Calculated properties

Task: estimate the LAK result for Li3AsO4 [P-43n] (+1.5% biaxial strain in the (001) plane).
Answer: absorption edge at α = 10 μm⁻¹ 5.920 eV, 589 nm reflectivity 6.667 %, 589 nm refractive index 1.696, extinction coefficient at 589 nm 0.000, 193 nm refractive index 2.039 and extinction coefficient at 193 nm 0.266

Task: estimate the HSE06 result for ScIn3AlN5 [Imm2] (+1% biaxial strain in the (001) plane).
Answer: computed electronic band gap 1.55 eV

Q: What does SevenNet-0 (machine-learned potential) give for Cr2HfTaC2N2 [C2/m]?
A: The heat of formation is -0.63 eV atom⁻¹.

Task: estimate the BLYP result for LaTlSeTe [R3m].
Answer: Debye characteristic temperature from elastic data 148.7 K

Q: What does HSE06 give for the copper indium gallium sulfide Cu2InGaS4 [I-42m] (at 3 GPa)?
A: The dilatation ΔV/V is -4.247 %.

Q: What does SCAN give for C10H24N2NiO6 [C2] (at 2 GPa)?
A: The computed electronic band gap is 3.34 eV.

Q: What does HSE06 give for Pt3Ni3GeSi5 [P4mm]?
A: The density of states within about 0.4 eV of the Fermi energy is 0.219 states/eV per atom.

Task: estimate the r2SCAN result for Ta2Mo2CN3 [P3m1] (+1% uniaxial strain along [0001]).
Answer: density of states within about 0.2 eV of the Fermi energy 0.314 states/eV per atom, energy relative to the unstrained structure 2.214 meV/atom and applied uniaxial stress (σ > 0 for tension) 6.915 GPa

Task: estimate the PBEsol result for wurtzite MgS [P63mc].
Answer: ΔE relative to the ZB phase -9.37 meV/atom

Task: estimate the SCAN result for the Mg-Pt-Ag compound Mg4Pt2Ag [R-3m].
Answer: density of states within about 0.2 eV of the Fermi energy 0.339 states/eV per atom

Task: estimate the PBEsol result for FeAl [Pm-3m] (+1.5% shear strain between [001] and [110]).
Answer: nearest-neighbor distance averaged over all atoms 2.447 Å, smallest first-neighbour distance of aluminum 2.447 Å and longest Al–X distance (X = first-shell neighbor) 2.482 Å

Q: What does r2SCAN give for Ag2HgGeSe2Te2 [P1]?
A: The relative energy E_rel (reference: Fmm2 ordering) is 33.88 meV/atom.

Q: What does PBEsol give for the V-Nb compound V4Nb3 [R-3m]?
A: The density of states within about 0.2 eV of the Fermi energy is 1.673 states/eV per atom.

Q: What does r2SCAN+rVV10 give for the magnesium manganese carbide MgMn2C [R3m]?
A: The cell volume per atom is 12.4 Å³ per atom.

Q: What does PET-OMat-S (machine-learned potential) give for the Mn-Pt compound Mn3Pt7 [C2/m] (-2% uniaxial strain along [010])?
A: The cell volume per atom is 15.0 Å³ per atom.

Task: estimate the AM05 result for Pb3GeO5 [P-43m].
Answer: computed smallest valence-to-conduction band gap at the same k-point 1.705 eV

Q: What does r2SCAN give for the titanium cobalt platinum silicide TiCo2PtSi4 [Pm]?
A: The density of states within about 0.2 eV of the Fermi energy is 0.453 states/eV per atom.

Task: estimate the PET-MAD-S 1.6 (machine-learned potential) result for Ga3Al4P6N [R3m].
Answer: elastic stiffness coefficient c44 44.58 GPa, Hill-averaged Poisson ratio 0.267, H_V (empirical estimate) 7.258 GPa, longitudinal wave speed c_L in a polycrystal 6.857 km s⁻¹, polycrystalline transverse sound velocity 3.868 km s⁻¹ and Debye characteristic temperature from elastic data 479.4 K

Q: What does TM give for the Co-Ni-Ag-Cu compound CoNiAgCu [Pmm2]?
A: The net magnetization is 0.54 Bohr magnetons per atom.

Task: estimate the optB88-vdW result for Sr3NiSb2O9 [P-3m1].
Answer: density of states within about 0.4 eV of the Fermi energy 0.257 states/eV per atom, spin polarization P close to the Fermi level -60.65 % and maximum local spin moment 1.553 μ_B

Q: What does LDA give for C5H3BrN2O2 [P1] (at 4 GPa)?
A: The cell volume per atom is 9.3 Å³ per atom.

Task: estimate the LDA result for the cobalt silver germanide Co2AgGe4 [R-3m].
Answer: computed electronic band gap 0.00 eV

Task: estimate the rVV10 result for C7H4Br2O [P21/m] (+3% biaxial strain in the (010) plane).
Answer: cell volume per atom 13.2 Å³ per atom
Experiment gives unstrained C7H4Br2O (P21/m) a volume of 12.96 Å³/atom (123 K, diffraction).

Q: What does HSE06+D3(BJ) give for C16H24B2P2 [P-1] (at 0.5 GPa)?
A: The computed electronic band gap is 4.94 eV.